Calculated properties

| formula | symmetry | system | method | remark | result | lab value |
|---|---|---|---|---|---|---|
| monoclinic RhAg2Cu2Al5 | Cm | +1.5% shear deformation between [001] and [010] | SevenNet-l3i5 (machine-learned potential) | - | energy relative to the unstrained structure 0.220 meV per atom; shear stress 0.303 GPa | - |
| monoclinic WSSe | Cm | (100) in-plane biaxial strain of -1.6% | PBE+D3(BJ) | - | calculated lowest direct bandgap 1.250 eV | WSSe (alloy, P63/mmc): optical gap = 1.77 eV (1 layer, micro-photoluminescence peak) |
| Ag2BrI | C2/m | - | DFT (PBE) | - | lattice constant a 14.10 Å; cell parameter along the b axis 4.278 Å; lattice parameter c 11.92 Å; ρ 6.457 g/cm3; mean nearest-neighbour distance 2.896 Å; β (conventional cell) 114.9 ° | - |
| trigonal Ge2S3Se | P3m1 | - | PET-OMat-S (machine-learned potential) | doubtful: it includes the strain energy of another functional's geometry | formation energy per atom -0.16 eV/atom | - |
| hexagonal MoWP2Cl2 | P-6m2 | - | rVV10 | - | density of states N(E) averaged over approximately E_F ± 0.2 eV 0.727 states/eV per atom | - |
| wurtzite LiBr | P63mc | - | DFT (PBEsol) | - | average volume per atom 24.5 Å^3/atom | LiBr (Fm-3m): volume = 20.81 Å³/atom (diffraction) |
| monoclinic Mo4S7Se | Pm | uniaxially strained by +2.25% along [010] | GFN1-xTB (tight binding) | doubtful: it relaxed to a cell whose proportions differ from the given one's by over 8% | calculated bandgap 0.79 eV | - |
| rock salt SrS | Fm-3m | under 1.5 GPa | DFT (r2SCAN) | - | orientationally averaged effective hole mass (harmonic average) 0.550 m_0; melting temperature 2922 K | SrS (cubic, Fm-3m) at ambient pressure: melting point = 2226 °C |
| hexagonal Ag2InSn | P-6m2 | - | PET-MAD-S 1.6 (machine-learned potential) | - | average volume per atom 21.3 Å^3/atom | - |
| monoclinic HfZrS4 | P2/m | (100) in-plane biaxial strain of -2% | PBE+D3(BJ) | - | minimum optical phonon frequency ω_min at the Γ point (imaginary modes negative) 67.42 cm^-1 | - |
| monoclinic Pb4Sn3Te7 | C2/m | uniaxially strained by +2% along [100] | MS2 | - | calculated bandgap 0.31 eV | - |
| TaNb3As2Sb2 | Cm | - | r2SCAN+rVV10 | - | average volume per atom 19.4 Å^3/atom | - |
| ZrRuN2 | P-3m1 | - | DFT (PBE) | - | average volume per atom 11.2 Å^3/atom | - |
| orthorhombic LiLaPbP2 | Pmmm | -2.25% (001) biaxial strain, out-of-plane dimension fixed | DFT (PBE) | - | mean nearest-neighbour distance 2.674 Å; shortest bond length from Pb to its first coordination sphere 2.855 Å; d_max from Pb to its first coordination shell 2.935 Å | - |
| body-centered cubic Nb | - | - | GFN1-xTB (tight binding) | - | average volume per atom 19.1 Å^3/atom | volume = 18.07 Å³/atom (diffraction) |
| 2H-MoTe2 | - | under 1 GPa | HSE06@PBE | - | calculated bandgap 1.01 eV | MoTe2 (P63/mmc) at ambient pressure: band gap = 1.0 eV (single crystal, resistivity versus temperature) |
| VMoC2 | P4/mmm | +2.25% biaxial strain in the (110) plane | DFT (r2SCAN) | - | density of states N(E) averaged over approximately E_F ± 0.2 eV 0.574 states/eV per atom; mean Fermi velocity ⟨v_F⟩ 5.306 10⁵ m/s | - |
| monoclinic W3NbSe2Te6 | Pm | - | PBE+D3(BJ) | - | formation energy per atom -0.25 eV/atom | - |
| AlSb | F-43m | -2.4% biaxial strain in the (001) plane | DFT (r2SCAN) | - | energy relative to the unstrained structure 9.842 meV per atom; average in-plane stress (σ_xx + σ_yy)/2 (tensile > 0) -2.289 GPa | - |
| NaGaSSe | - | two-dimensional crystal, constrained to the InGaSSe lattice | MS2 | - | density of states N(E) averaged over approximately E_F ± 0.2 eV 1.413 states/eV per atom | - |
| tetragonal Sr2HfSnO6 | P4/m | - | DFT (PBE) | - | calculated bandgap 3.61 eV | - |
| Bi5SbAs6 | Cm | - | rev-vdW-DF2 | - | density of states N(E) averaged over approximately E_F ± 0.4 eV 0.218 states/eV per atom | - |
| monoclinic Sn2Ge3SiN8 | C2/m | uniaxially strained by +0.8% along [100] | HSE06@PBE | - | calculated lowest direct bandgap 2.131 eV | - |
| trigonal Li2CuBr3 | P-3m1 | - | PBE+D3(BJ) | without LO-TO splitting | highest Γ-point phonon frequency 384 cm^-1 | - |